DFT results

When BaCoO3 [C2/m] is calculated with r2SCAN meta-GGA, the volume per atom is 12.6 Å3/atom. Experiment gives BaCoO3 (P-6m2) a volume of 13.11 Å³/atom (diffraction).

When Mg9Sn5 [P6_3/m] is calculated with r2SCAN meta-GGA, the volume per atom is 23.9 Å3/atom.

When Sc4NiTe [Pnma] is calculated with r2SCAN+rVV10, the volume per atom is 20.8 Å3/atom.

We ran r2SCAN+rVV10 on RbY2CuS4 [Cmcm] and found that its volume per atom is 23.1 Å3/atom.

When Zn16HfTi7O32 [C2] is calculated with r2SCANh, the volume per atom is 10.8 Å3/atom.

When Sr12Al14O33 [P1] is calculated with r2SCAN meta-GGA, the volume per atom is 15.9 Å3/atom.

We ran r2SCAN meta-GGA on hexagonal Ga2S3 and found that its volume per atom is 22.0 Å3/atom. Measurements on Ga2S3 (Cc) find a volume of 21.34 Å³/atom (294 K, diffraction).

When ordered HgTe0.75S0.25 [I-42m] is calculated with r2SCAN meta-GGA, the volume per atom is 32.9 Å3/atom.

We ran HSE06 hybrid DFT on Ag2MgSiO4 [I-4] and found that its volume per atom is 13.1 Å3/atom.

We ran HSE06 hybrid DFT on K4UO5 [I4/m] and found that its volume per atom is 18.7 Å3/atom.

We ran r2SCAN+rVV10 on Hg2InBr [Cmcm] and found that its volume per atom is 28.3 Å3/atom.

When Ir2MnGa [Fm-3m] is calculated with r2SCAN meta-GGA, the volume per atom is 13.9 Å3/atom.